Calculated properties

crystal & symmetry & system & method & remark & result & measured \\
\hline
PdTe2 & P-3m1 & at 4 GPa & DFT-PBE & - & DOS within ~0.2 eV of EF 0.477 states/eV per atom; Fermi-surface average of vF 6.863 10⁵ m/s & - \\
Hf2GeO6 & P-3m1 & - & AM05 & doubtful: it includes the strain energy of another functional's geometry & formation energy -2.66 eV/atom & - \\
Au4C3 & R-3m & - & DFT (LDA) & - & mean atomic volume 13.8 Å^3/atom & - \\
BaPbHf2O6 & P4/mmm & at 7.5 GPa & r2SCAN+rVV10 & - & mean atomic volume 13.7 Å^3/atom & - \\
GeSi3 & Cm & - & DFT-PBE & - & conduction-band effective mass 0.25 m_0 & - \\
CoNiCu2 & P4mm & - & EAM (force field) & - & C44 92.96 GPa; ν (Hill average) 0.298; longitudinal sound velocity vl (polycrystalline) 5.005 km s⁻¹; transverse wave speed cT in a polycrystalline solid 2.686 km s⁻¹; Debye temperature (elastic) 396.3 K & - \\
Fe3Al & P63/mmc & at 12 GPa & DFT-PBE & - & net spin moment 1.56 μB per atom & Fe3Al (Fm-3m) at ambient pressure: saturation moment per atom = 1.3 μB \\
Fe2CoCu & P2/m & +1.2% biaxial strain in the (001) plane & DFT-PBE & - & net spin moment 1.70 μB per atom & - \\
ZrTi3N4 & Pm-3m & +2% uniaxial strain along [001], other dimensions held & GFN1-xTB (tight binding) & - & strain-induced change in total energy 5.119 meV per atom; σ (uniaxial, tension positive) 7.395 GPa & - \\
ZrGeO4 & Cmmm & - & rSCAN & - & mean atomic volume 11.1 Å^3/atom & ZrGeO4 (I41/a): volume = 10.41 Å³/atom (diffraction) \\
Ba2ZrPbO6 & P4/mmm & +3% uniaxial strain along [001] & GLLB-SC & - & theoretical minimum direct band gap 1.615 eV & - \\
MgO & Fm-3m & +1.6% biaxial strain in the (111) plane, other dimensions held & HSE06@PBE & - & theoretical minimum direct band gap 5.848 eV & unstrained MgO (Fm-3m): band gap = 7.7 eV (direct, optical) \\
Mo3P & I-42m & +1.6% uniaxial strain along [100] & DFT-PBEsol & - & DOS within ~0.4 eV of EF 0.693 states/eV per atom; strain-induced change in total energy 2.895 meV per atom; σ (uniaxial, tension positive) 3.970 GPa & - \\
SnSi5C6 & P3m1 & +4.5% uniaxial strain along [0001] & GFN1-xTB (tight binding) & - & theoretical minimum direct band gap 2.434 eV & - \\
Cu2InScO4 & P-3m1 & on the lattice of Cu2InAlO4 & HSEsol & - & theoretical minimum direct band gap 3.439 eV & - \\
Sc5N4P & I4/m & - & DFT-PBE & - & DOS within ~0.2 eV of EF 0.064 states/eV per atom & - \\